Crystal & Space group & System & Method & Remark & Result & observed \\
\hline
Mg3PCl3 & Pm-3m & - & DFT-PBEsol & - & formation energy -1.43 eV/atom & - \\
hexagonal Cu2SnBi & P-6m2, No. 187 & - & MACE-MPA-0 (machine-learned potential) & - & elastic constant C44 27.99 GPa; Poisson's ratio (Hill average) 0.354; longitudinal speed of sound in a polycrystal 3.179 km/s; transverse speed of sound in a polycrystal 1.512 km/s; elastic Debye temperature 184.7 K & - \\
trigonal CoCu & P-3m1, No. 164 & - & revPBE & - & net magnetic moment 0.81 μB/atom & - \\
CoTe & P63/mmc & +1.5% biaxial strain in the (0001) plane, other dimensions held & DFT-PBE & - & lowest optical phonon at the zone centre (negative if imaginary) 76.09 cm⁻¹ & - \\
tetragonal La2CuSi & P4/mmm, No. 123 & - & MACE-MPA-0 (machine-learned potential) & without LO-TO splitting & highest zone-center phonon frequency 198 cm-1 & - \\
beta-FeB & Pnma & -1.6% biaxial strain in the (001) plane & PET-OMat-S (machine-learned potential) & - & energy relative to the unstrained cell 5.824 meV/atom; mean in-plane stress, positive in tension -7.501 GPa & - \\
tetragonal SrCaMn2Bi4 & P4mm, No. 99 & - & DFT (LDA) & not the ground state & formation energy -0.16 eV/atom & - \\
Pb6SeTe5 & C2/m & +2.4% biaxial strain in the (100) plane, other dimensions held & GLLB-SC & - & calculated band gap 1.46 eV & - \\
Sn & Pm-3m & - & WC+SOC & doubtful & density of states within about 0.2 eV of the Fermi level 0.573 states/eV per atom & - \\
rutile SnO2 & P42/mnm & +1.5% biaxial strain in the (110) plane & DFT-r2SCAN & - & volume 12.4 Å³/atom & unstrained SnO2 (P42/mnm): volume = 11.92 Å³/atom (diffraction) \\
CaF2 & Fm-3m & - & rSCAN & without LO-TO splitting & highest zone-center phonon frequency 332 cm-1 & highest zone-centre phonon = 320 cm⁻¹ (fluorite, Raman spectroscopy) \\
tetragonal IrO2 (iridium oxide) & P42/mnm, No. 136 & - & DFT-PBEsol & - & density of states within about 0.2 eV of the Fermi level 0.477 states/eV per atom; Drude plasma energy (mean over directions) 3.918 eV; Drude plasma energy (in the basal plane) 4.222 eV; Drude plasma energy (along c) 3.225 eV; resistivity times mean free path, ρλ (mean over directions) 11.89 10⁻¹⁶ Ω m²; resistivity times mean free path, ρλ (in the basal plane) 10.66 10⁻¹⁶ Ω m² & - \\